PBE+D3(BJ) predicts that In2Te5 (I4/m) has a Voigt–Reuss–Hill shear modulus of 16.49 GPa, a Hill Young's modulus E_H of 39.79 GPa, a C11 of 47.00 GPa, a C12 of 6.86 GPa, a C13 of 9.57 GPa and a C33 of 58.63 GPa.
PET-OMAD-S (machine-learned potential) predicts that Ti3Nb3Al2C4 (P3m1) has a Voigt–Reuss–Hill shear modulus of 112.8 GPa, a Hill Young's modulus E_H of 275.0 GPa, a C11 of 309.5 GPa, a C12 of 86.84 GPa, a C13 of 99.82 GPa and a C33 of 279.8 GPa.
PBE gives CsRbSnCl6 (F-43m) a Voigt–Reuss–Hill shear modulus of 4.68 GPa, a Hill Young's modulus E_H of 11.97 GPa, a highest Gamma-point phonon wavenumber of the calculated cell of 275.0 cm⁻¹, a polycrystalline Poisson's ratio ν (Hill average) of 0.278, a speed of sound (longitudinal, polycrystalline) of 2.234 km/s and an isotropic aggregate V_S of 1.240 km/s.
PBE predicts that Ca2Al7GaO14 (P1) has a Voigt–Reuss–Hill shear modulus of 43.91 GPa, a Hill Young's modulus E_H of 116.3 GPa, a highest Gamma-point phonon wavenumber of the calculated cell of 896.7 cm⁻¹, a ΔE_mix vs. C2/c CaGa4O7 and C2/c CaAl4O7 of 1.499 meV per atom, a polycrystalline Poisson's ratio ν (Hill average) of 0.324 and a speed of sound (longitudinal, polycrystalline) of 7.489 km/s.
PET-OMAD-S (machine-learned potential) gives In2GaAl2P2As3 (Pm) a Voigt–Reuss–Hill shear modulus of 32.27 GPa, a Hill Young's modulus E_H of 83.11 GPa, a highest Gamma-point phonon wavenumber of the calculated cell of 426.2 cm⁻¹ and a ΔE_mix vs. Cm Ga3Al2P2As3 and Cm In3Al2P2As3 of 0.044 meV per atom.
MACE-MPA-0 (machine-learned potential) gives ordered Zn0.25Cd0.75O (P-43m) a Voigt–Reuss–Hill shear modulus of 21.09 GPa, a Hill Young's modulus E_H of 59.05 GPa, a ΔE_mix vs. F-43m CdO and F-43m ZnO of 9.428 meV per atom, a polycrystalline Poisson's ratio ν (Hill average) of 0.400, a speed of sound (longitudinal, polycrystalline) of 4.535 km/s and an isotropic aggregate V_S of 1.849 km/s.
MACE-MPA-0 (machine-learned potential) predicts that Fe2CoAu (Pmmm) (remark: doubtful: it relaxed to a cell whose proportions differ from the given one's by over 8%) has a Voigt–Reuss–Hill shear modulus of 41.53 GPa, a Hill Young's modulus E_H of 114.4 GPa, a polycrystalline Poisson's ratio ν (Hill average) of 0.377, a speed of sound (longitudinal, polycrystalline) of 4.304 km/s, an isotropic aggregate V_S of 1.910 km/s and a θ_D^el of 270.1 K.
r²SCAN+D3(BJ) gives face-centered cubic Sr (remark: doubtful: differences from other cells or methods may come from unequal k-meshes, smearings or other settings) a Voigt–Reuss–Hill shear modulus of 6.19 GPa, a Hill Young's modulus E_H of 15.95 GPa, a C11 of 15.86 GPa, a C12 of 10.86 GPa and a C44 of 11.18 GPa. Experimentally, it has a shear modulus of 6.2 GPa (α (fcc)), a Young's modulus of 16 GPa (fcc), a C11 of 17 GPa (from measured phonon spectra), a C12 of 12.04 GPa (from measured phonon spectra) and a C44 of 9.9 GPa (from measured phonon spectra).
PET-OMAD-S (machine-learned potential) predicts that La2MgIn9 (P-3m1) has a Voigt–Reuss–Hill shear modulus of 8.07 GPa, a Hill Young's modulus E_H of 22.86 GPa, a highest Gamma-point phonon wavenumber of the calculated cell of 176.1 cm⁻¹, a ΔE_mix vs. Pm-3m LaIn3 and Pm-3m MgIn3 of 5.047 meV per atom, a polycrystalline Poisson's ratio ν (Hill average) of 0.416 and a speed of sound (longitudinal, polycrystalline) of 2.773 km/s.
PET-OMat-S (machine-learned potential) predicts that NiPdSi2 (Pmn2_1) has a Voigt–Reuss–Hill shear modulus of 56.45 GPa and a Hill Young's modulus E_H of 150.4 GPa.
PBEsol gives ordered Si0.75Ge0.25 (P-4m2) a Voigt–Reuss–Hill shear modulus of 58.58 GPa, a Hill Young's modulus E_H of 143.7 GPa, a polycrystalline Poisson's ratio ν (Hill average) of 0.227, a speed of sound (longitudinal, polycrystalline) of 7.271 km/s, an isotropic aggregate V_S of 4.322 km/s and a θ_D^el of 518.3 K.
PET-OMat-S+D3(BJ) (machine-learned potential) gives Sb6STe8 (C2/m) a Voigt–Reuss–Hill shear modulus of 15.12 GPa, a Hill Young's modulus E_H of 37.96 GPa and a polycrystalline Poisson's ratio ν (Hill average) of 0.256.